{"formula": "In2 N3 Y1", "sg": "P3̄m1", "xc": "PBE", "computed direct band gap [eV]": 0.789}
{"formula": "C2 Cl1 Sc3", "sg": "P3̄m1", "xc": "PBEsol", "remark": "doubtful", "orientationally averaged effective hole mass (harmonic average) [m₀]": 0.359}
{"formula": "SiO2", "sg": "I41/amd", "experiment": "SiO2 (amorphous): electron mass 0.5 m_e (film, tunnelling effective mass, thermally grown thin oxide, Fowler-Nordheim tunnelling)", "xc": "optB88-vdW", "electron effective mass [m₀]": 0.42}
{"formula": "Co1 Pt1 Ru1 Si6", "sg": "P3̄m1", "case": "ordered P3̄m1 structure with 33% unlike-atom pairs", "xc": "PET-OMat-S (machine-learned potential)", "V/N [A^3/atom]": 14.8}
{"formula": "Mg4 O7 Zn3", "sg": "Cm", "case": "under uniaxial strain of -1.5% in the [001] direction", "xc": "PBEsol", "computed bandgap energy [eV]": 2.51}
{"formula": "H2 O1 Sn2", "sg": "C2/m", "xc": "LDA", "remark": "doubtful: the gap is so narrow that the bands may be crossed or inverted", "computed bandgap energy [eV]": 0.14}
{"formula": "Li2 O7 Pb1 Ta2", "sg": "I4/mmm", "xc": "PBE", "ΔHf [eV atom⁻¹]": -2.43}
{"formula": "Ge1 In2 O7 Si1", "sg": "Cm", "case": "+1% isotropic strain within the (010) plane", "xc": "PBEsol", "cell length a [Å]": 6.655, "unit-cell parameter b [Å]": 8.665, "c-axis lattice parameter [Å]": 4.894, "mass density [g/cc]": 5.321, "nearest-neighbor distance averaged over all atoms [Å]": 1.765, "minimum first-shell coordination distance d_min of O [Å]": 1.616}
{"formula": "As1 Ba1 F1 Zn1", "sg": "P4/nmm", "experiment": "a = 4.238, c = 9.528 Å (tetragonal ZrCuSiAs-type, 300 K, powder XRD)", "xc": "PBE", "cell length a [Å]": 4.271, "c-axis lattice parameter [Å]": 9.608, "mass density [g/cc]": 5.620, "nearest-neighbor distance averaged over all atoms [Å]": 2.632}
{"formula": "Y2TaNbO8", "sg": "C2", "case": "+1.2% uniaxial strain along [100]", "xc": "PBEsol", "largest Nb–ligand distance in the first coordination shell [Å]": 1.930, "avg. transverse strain εT [%]": -0.392}
{"formula": "InGa2Al3P6", "sg": "Pm", "xc": "LDA", "remark": "doubtful", "electron effective mass [m₀]": 0.40}
{"formula": "PbMg2I6", "sg": "R3m", "case": "-1.6% uniaxial strain along [0001]", "xc": "LDA", "electron effective mass [m₀]": 0.47}
{"formula": "Cd1 Mg1 O3 Zn1", "sg": "P3m1", "xc": "PBE", "electron effective mass [m₀]": 0.16}
{"formula": "Bi1 S6 Sb3", "sg": "Cm", "xc": "MACE-MPA-0+D3(BJ) (machine-learned potential)", "V/N [A^3/atom]": 24.2}
{"formula": "Ag6SiMoO8", "sg": "R3", "xc": "PBE", "bulk elastic modulus [GPa]": 44}
{"formula": "Al2 B1 In3 P6", "sg": "Cm", "xc": "AM05", "electron effective mass [m₀]": 0.41}